Calculated properties

At the rev-vdW-DF2 level, W3TaS5Se3 (P3m1) (on the lattice of W3VS5Se3) shows a mean distance to the nearest neighbour of 2.466 Å and a mean distance from the Ta site to its 6 nearest neighbours of 2.506 Å.
According to PBE, ordered Sn$_{0.25}$Si$_{0.75}$O$_2$ (C2, monoclinic) has an energy of formation of -2.3 eV/atom.
According to PBEsol+D3(BJ), MgCdHgTe$_3$ (P3m1, trigonal) has a bulk modulus of 44 GPa.
At the PBE level, ordered W$_{0.5}$Mo$_{0.5}$O$_2$ (P-42$_1$m, tetragonal) (keeping the WHfO$_4$ lattice) shows a density of states within about 0.4 eV of the Fermi level of 0.398 states/eV per atom, a spin polarisation near the Fermi level of 1.15 % and a largest spin moment on one atom of 0.187 μB.
At the PET-OMAD-S (machine-learned potential) level, B11 ZrAg ((100) in-plane biaxial strain of -1%) shows a volume of 19 Å³/atom. In experiments on unstrained ZrAg (P4/nmm), the volume is 19.85 Å³/atom (diffraction).
According to PBEsol, W$_2$RhCo$_5$ (Amm2, orthorhombic) ((100) in-plane biaxial strain of +2%) has a lattice constant a of 4.042 Å, a lattice constant b of 5.263 Å, a lattice constant c of 9.006 Å, a density of 13.27 g/cm³, a mean distance to the nearest neighbour of 2.502 Å and a shortest distance from W to its first shell of neighbours of 2.501 Å.
According to vdW-DF2, TiSi$_2$O$_6$ (C222, orthorhombic) (remark: doubtful: it includes the strain energy of another functional's geometry) has an energy of formation of -3.0 eV/atom.
According to HSE06, HfVO$_4$ (P2$_1$/c, monoclinic) has a net moment of 0.2 μB/atom.